First-principles data

Calculations on NaBiTi2O6 (space group P4mm) with HISS yield a computed band gap of 4.54 eV. In experiments on Bi0.5Na0.5TiO3 (rhombohedral perovskite, R3c), the band gap is 3.07 eV (powder, UV-vis absorption).
Calculations on TaO2 (space group P-3m1) with r2SCAN+D3(BJ) yield a computed band gap of 0.00 eV. Experimentally, TaO2 (P42/mnm) has a band gap of 0.3 eV (film, spectroscopic ellipsometry).
With HSEsol, we obtain for orthorhombic UCr₂ intermetallic (space group Imma) a computed band gap of 0.00 eV.
With hybrid DFT (HSE06), we obtain for ZrHf4Co (space group P4/mmm) (-2.4% uniaxial strain along [001]) a computed band gap of 0.00 eV.
Calculations on rhombohedral K₂MnGeF₆ (space group R-3) (-1% biaxial strain parallel to (0001)) with hybrid DFT (HSE06) yield a computed band gap of 4.20 eV.
With hybrid DFT (HSE06), we obtain for Sr2PdH4 (space group I4/mmm) (on the lattice of Ca2PdH4) a computed band gap of 1.54 eV.
With evGW0@r2SCAN, we obtain for tetragonal CTe₂ (space group P4₂/mnm) a computed band gap of 2.50 eV.
Calculations on anti-CdI2-type Ti₂O (space group P-3m1) with r2SCAN+SOC yield a computed band gap of 0.00 eV.
With DFT (r2SCAN), we obtain for monoclinic ruthenium oxide RuO₂ (space group C2/m) (+1% biaxial strain parallel to (001)) a computed band gap of 0.00 eV. In experiments on unstrained RuO2 (P42/mnm), the band gap is 0 eV (a metal, no gap).
Calculations on trigonal cesium lithium iridium chloride CsLiIrCl₆ (space group P312) with rev-vdW-DF2 yield a computed band gap of 0.00 eV.
Calculations on orthorhombic Zr₃SiAs (space group Cmcm) with HISS yield a computed band gap of 0.00 eV.
Calculations on tetragonal VRhPtPd intermetallic (space group P4mm) with hybrid DFT (HSE06) yield a computed band gap of 0.00 eV.
With hybrid DFT (HSE06), we obtain for URe2 (space group Cmcm) (+2% biaxial strain in the (001) plane) a computed band gap of 0.00 eV.
With HISS, we obtain for Ti3C (space group Pnma) a computed band gap of 0.00 eV.
Calculations on hexagonal tungsten oxide WO₃ (space group P6/mmm) with DFT (PBEsol) yield a computed band gap of 0.00 eV. In experiments on WO3 (P21/c), the band gap is 2.6 eV (n-type).
Calculations on rhombohedral LiF₂H (space group R-3m) (+4.5% biaxial strain parallel to (11-20)) with HSEsol yield a computed band gap of 10.01 eV.